At the PBEsol level, Zr4CrFe3 (P4/mmm) shows an enthalpy of formation of -0.12 eV atom⁻¹. At the LDA level, tetragonal RhPdBi (No. 129) shows an enthalpy of formation of -0.15 eV atom⁻¹. At the RPA@r2SCAN level, rhombohedral Ca₂ZnSO₆ (No. 148) (remark: doubtful: it includes the strain energy of another functional's geometry) shows an enthalpy of formation of -2.07 eV atom⁻¹. According to LDA, orthorhombic Cr₄FeIr₄ (No. 44) (remark: doubtful: it includes the strain energy of another functional's geometry) has an enthalpy of formation of -0.05 eV atom⁻¹. According to LDA, monoclinic Na₂N₂F (No. 12) (remark: doubtful: it includes the strain energy of another functional's geometry) has an enthalpy of formation of -1.26 eV atom⁻¹. According to r2SCAN+D3(BJ)-ATM, tetragonal K₂Tl₃ (No. 139) has an enthalpy of formation of -0.11 eV atom⁻¹. According to PBEsol, rhombohedral TmInTe₂ (No. 166) has an enthalpy of formation of -0.88 eV atom⁻¹. At the r2SCAN level, orthorhombic Ag₉Li (No. 47) shows an enthalpy of formation of -0.03 eV atom⁻¹. At the HSE06 level, tetragonal NaAlSiO₄ (No. 82) (ordered I-4 structure with 33% unlike-atom pairs) shows an enthalpy of formation of -2.80 eV atom⁻¹. In the lab, NaAlSiO4 (nepheline, P63) shows a formation enthalpy of -497 kcal/mol (298 K). According to PBEsol+D3(BJ), In2Al3BN6 (R3) (remark: doubtful: it includes the strain energy of another functional's geometry) has an enthalpy of formation of -0.86 eV atom⁻¹. According to PET-OMat-S (machine-learned potential), orthorhombic LiCaCl₃ (No. 36) (remark: doubtful: it includes the strain energy of another functional's geometry) has an enthalpy of formation of -2.27 eV atom⁻¹. According to optB88-vdW, orthorhombic WRu₂Co (No. 25) (remark: doubtful: it includes the strain energy of another functional's geometry) has an enthalpy of formation of -0.02 eV atom⁻¹. At the mBEEF level, Co5Si (P-3m1) (remark: doubtful: it includes the strain energy of another functional's geometry) shows an enthalpy of formation of -0.24 eV atom⁻¹. At the PET-OMat-S (machine-learned potential) level, tetragonal AuCu₅P (No. 123) shows an enthalpy of formation of -0.04 eV atom⁻¹. According to LDA, triclinic FeS₆F₂ (No. 2) (magnetic ordering: ferromagnetic) (remark: doubtful: it includes the strain energy of another functional's geometry) has an enthalpy of formation of -0.78 eV atom⁻¹. At the r2SCAN+SOC level, Mo2As2P (Cm) (remark: doubtful: it includes the strain energy of another functional's geometry) shows an enthalpy of formation of -0.36 eV atom⁻¹. According to TPSS, L12 TiNi3 (Pm-3m) (remark: doubtful: it includes the strain energy of another functional's geometry) has an enthalpy of formation of -0.47 eV atom⁻¹. In experiments on TiNi3 (P63/mmc), the formation enthalpy is -175 kJ/mol (solution calorimetry in liquid Al). At the RPA@r2SCAN level, rock salt HgS shows an enthalpy of formation of -0.10 eV atom⁻¹. Experiment gives HgS (P3121) a formation enthalpy of -58.2 kJ/mol (298 K, red form). At the PBEsol level, VNi2Al (Fm-3m) shows an enthalpy of formation of -0.40 eV atom⁻¹. According to PET-MAD-S 1.6 (machine-learned potential), tetragonal AlPd₂Cu (No. 123) has an enthalpy of formation of -0.61 eV atom⁻¹. At the r2SCAN+rVV10 level, orthorhombic Pd₅ZnAl₂ (No. 65) (remark: doubtful: it includes the strain energy of another functional's geometry) shows an enthalpy of formation of -0.74 eV atom⁻¹. According to LAK, trigonal Mo₄TiSe₈Te₂ (No. 156) (remark: doubtful: it includes the strain energy of another functional's geometry) has an enthalpy of formation of -0.46 eV atom⁻¹. At the PBEsol level, cubic TiFeSi₂ (No. 225) shows an enthalpy of formation of -0.32 eV atom⁻¹. At the PBEsol level, NiSi2 (Fm-3m) shows an enthalpy of formation of -0.44 eV atom⁻¹. Experiment gives NiSi2 (Fm-3m) a formation enthalpy of -0.296 eV/atom. At the PBEsol level, cubic Fe₇InN₂ (No. 225) shows an enthalpy of formation of -0.10 eV atom⁻¹. At the RPA@r2SCAN level, CuAl2AsSe2 (I-4m2) shows an enthalpy of formation of -0.77 eV atom⁻¹. At the OFR2 level, orthorhombic V₂NiAl₂B₂ (No. 65) (remark: doubtful: it includes the strain energy of another functional's geometry) shows an enthalpy of formation of -0.63 eV atom⁻¹. At the r2SCAN level, tetragonal Rb₂AgAuH₆ (No. 139) shows an enthalpy of formation of -0.17 eV atom⁻¹. According to MS-B86bl, tetragonal Hf₄RuRh (No. 123) has an enthalpy of formation of -0.57 eV atom⁻¹. At the r2SCAN level, cubic HfVF₆ (No. 225) shows an enthalpy of formation of -3.74 eV atom⁻¹. At the AM05 level, orthorhombic Li₃La₃Pd₂PtSi₃ (No. 44) (remark: doubtful: it includes the strain energy of another functional's geometry) shows an enthalpy of formation of -0.60 eV atom⁻¹. At the HSE06 level, Mg2HgZn2Te5 (I-4m2) (remark: doubtful: it includes the strain energy of another functional's geometry) shows an enthalpy of formation of -0.70 eV atom⁻¹.